Task: estimate the r²SCAN result for Mo6MgCaSe8 (space group P-1, #2).
Answer: volume 22 Å^3/atom

Task: estimate the HSE06 result for MgF2 (space group Pa-3).
Answer: theoretical VBM–CBM gap 9.4 eV
When MgF2 (P42/mnm) is measured, the band gap is 12.0 eV.

Task: estimate the derived from a search for surface states (r2SCAN+rVV10) result for In7Te10 (space group R32, #155) (remark: may differ on a face or cut of like energy; a learned potential puts a cut that couldn't be used 0.11 J/m² lower).
Answer: semilocal Eg(surface)/Eg(bulk) 90 %

Q: What does a fit to the RPA's screening (on r2SCAN's bands) give for K8Zn4Ge4O17 (space group P2_1, #4)?
A: The reciprocal screening length is 1.35 Å⁻¹.

Q: What does r²SCAN give for IrNiGe2 (space group C2/m, #12)?
A: The magnetic moment per atom is 0.0 Bohr magnetons per atom.

Q: What does PBEsol give for Ca2IrTaO6 (space group P21/c)?
A: The shear modulus of elasticity is 77 GPa and the Young's modulus is 204 GPa.

Q: What does r²SCAN give for Pb2GeO6 (space group Pbcn)?
A: The mass density is 8.74 g/cc, the formation energy with respect to competing phases is 11 meV/atom and the cohesive energy per atom is 4.20 eV/atom.

Task: estimate the r2SCAN+U result for V7CaO8 (space group Fm-3m, #225).
Answer: magnetic moment per atom 0.0 Bohr magnetons per atom

Task: estimate the r²SCAN result for a (021) slab of Fe2Ni13O16 (space group C2/m, #12).
Answer: surface energy per unit area 1.6 J m⁻²

Task: estimate the r2SCAN+rVV10 result for MgCa2Te3 (space group P6_3/mcm, #193).
Answer: shear modulus of elasticity 26 GPa and Young's modulus 65 GPa

Q: What does r2SCAN+rVV10 give for α-yttrium disilicate?
A: The area-averaged γ of the equilibrium crystal shape (ECS) is 0.91 J m⁻², the fraction of the Wulff shape covered by the predominant {hkl} family is 46 %, the Wulff shape flatness is 2.33, the elongation of the equilibrium crystal habit is 1.05, the sphericity of the Wulff shape is 0.79 and the E_form (5 nm NP) is -3.398 eV/atom.

Q: What does r²SCAN give for Hg2InGa2AlS8 (space group C2)?
A: The shear modulus of elasticity is 20 GPa and the Young's modulus is 51 GPa.

Task: estimate the r²SCAN result for VMgO2 (space group R-3m, #166).
Answer: maximum atomic magnetic moment μ_max 2.08 μ_B, μ0M 0.00 T and magnetic energy difference ΔE = E_other − EFM (lowest-energy other order) -343 meV per magnetic atom

Task: estimate the HSE06 result for Nd2O3 (neodymium oxide) (space group Ia-3, #206) (remark: 4f levels left out).
Answer: theoretical VBM–CBM gap 5.1 eV
Experimentally, Nd2O3 (Ia-3) has an optical gap of 4.8 eV (give or take 0.1, at an unstated temperature, by spectroscopic ellipsometry, on an epitaxial film).

Q: What does r2SCAN+U give for a (0001) slab of alpha-hafnium molybdate?
A: The ionization potential is 9.1 eV.

Task: estimate the r²SCAN result for a (310) slab of CoN (cobalt mononitride) (space group P4_2/mnm, #136).
Answer: E_vac − EF 5.4 eV